DFT results

compound	symmetry	system	functional	remark	result	measured
wurtzite indium antimonide	-	+1% isotropic strain within the (0001) plane	PBEsol	-	lowest zone-center optical phonon frequency (negative if imaginary) 27.67 cm^-1	-
AgMnO2	P63/mmc	-	r2SCAN	-	total magnetic moment per atom 1.0 μB per atom	-
tetragonal strontium titanate	No. 140	uniaxial strain ε = +2% along [001]	PET-OMat-S (machine-learned potential)	without LO-TO splitting	highest phonon wavenumber at q = 0 (without LO–TO splitting) 779 cm^-1	unstrained SrTiO3 (cubic perovskite, Pm-3m): highest zone-centre phonon = 546.1 cm⁻¹ (single crystal, 300 K, FTIR reflectivity)
Ga2Ca	No. 191	-	r2SCAN	doubtful: it relaxed to a cell whose proportions differ from the given one's by over 8%	volume 23 A^3/atom	-
TiHfS4	No. 164	+2.4% [0001] uniaxial strain, lateral dimensions fixed	PBE+D3(BJ)	-	lowest zone-center optical phonon frequency (negative if imaginary) 13.81 cm^-1	-
Si2GeO6	No. 21	+1.5% isotropic strain within the (100) plane	PBEsol	doubtful	shortest Ge–neighbor distance in the first coordination shell 1.754 angstrom; longest Ge–neighbour distance in the first coordination sphere 1.754 angstrom	-
CrAlKO4	No. 44	-	PBE+U	-	highest spin magnetic moment among all atomic sites 1.990 Bohr magnetons	-
CsLiTa2O6	Pmm2	-	PBEsol	doubtful	harmonic mean of the directional hole effective masses 1.435 m_e	-
Al2GaInO6	No. 146	-3% isotropic strain within the (10-10) plane	PBE+D3(BJ)	-	electron effective mass 0.29 m_e	-
AlGa2In3As6	No. 156	-	PBEsol	-	calculated density 5.217 g cm⁻³; average distance from each atom to its closest neighbor 2.514 angstrom; cell length a 4.143 angstrom; lattice constant c 20.56 angstrom; avg. NN distance at the As site (4 neighbors) 2.550 angstrom	-
Sn2YKO6	No. 121	-	mBJ	-	computed band gap 3.5 eV	-
ZnCdMg4O6	No. 10	pressure: 8 GPa	HSE06@PBE	-	computed band gap 4.4 eV	-